First-principles data

According to r²SCAN+rVV10, AlB2N3 (space group Cm, #8) (biaxial ε∥ = -1%, (001) plane) has an energy relative to the unstrained cell of 3.311 meV/atom and a mean in-plane stress, positive in tension of -5.852 GPa. At the DFT (r2SCAN) level, Y2ScCu3O6 (space group C2/m, #12) shows a volume of 14.4 Å³ per atom. At the DD-r²SCANH+SOC level, LaNbO4 (space group I41/a) shows a calculated band gap of 6.71 eV. As measured, LaNbO4 (C2/c) has an optical gap of 4.35 eV (from a fit that allows for excitons, at an unstated temperature, by diffuse reflectance, on a powder). At the DFT (LDA) level, VFeSb (space group P63/mmc, #194) shows a density of states within about 0.2 eV of the Fermi level of 1.396 states/eV per atom. According to hybrid DFT (HSE06), ZrCuGa (space group P-6m2, #187) has an energy of formation of -0.50 eV per atom. According to DFT-PBEsol, LuScAl2O6 (space group R3, #146) has a shear modulus (Hill average) of 100.8 GPa, a Young's modulus (Hill average) of 253.8 GPa, an elastic constant C11 of 376.7 GPa, an elastic constant C12 of 170.3 GPa, an elastic constant C13 of 87.63 GPa and an elastic constant C33 of 219.9 GPa. At the PET-MAD-S 1.6 (machine-learned potential) level, Mg2Ag3Sn (space group C2/m, #12) shows a highest zone-centre vibration of the computed cell of 221.8 cm⁻¹. At the DFT-PBEsol level, gahnite (zinc aluminate) (uniaxial ε_[111] = -2.25%, ε⊥ = 0) shows an energy relative to the unstrained cell of 5.920 meV/atom and a uniaxial stress, positive in tension of -9.009 GPa. At the DFT (r2SCAN) level, HfV2SSe5 (space group P3m1, #156) shows a net moment of 0.24 μB per atom. According to GFN1-xTB (tight binding), ordered Ga0.75Al0.25P0.25As0.75 (space group Pmm2, #25) (uniaxially strained by +1.5% along [010]) has a volume of 23.3 Å³ per atom. At the DFT (r2SCAN) level, chalcopyrite-type zinc germanium diphosphide (applied [100]–[001] shear of +3.38%) shows an energy relative to the unstrained cell of 5.051 meV/atom and a shear stress of 2.407 GPa. According to Stillinger-Weber (force field), ordered Zn0.5Hg0.5S (space group Pmn21, #31) has a volume of 24.6 Å³ per atom.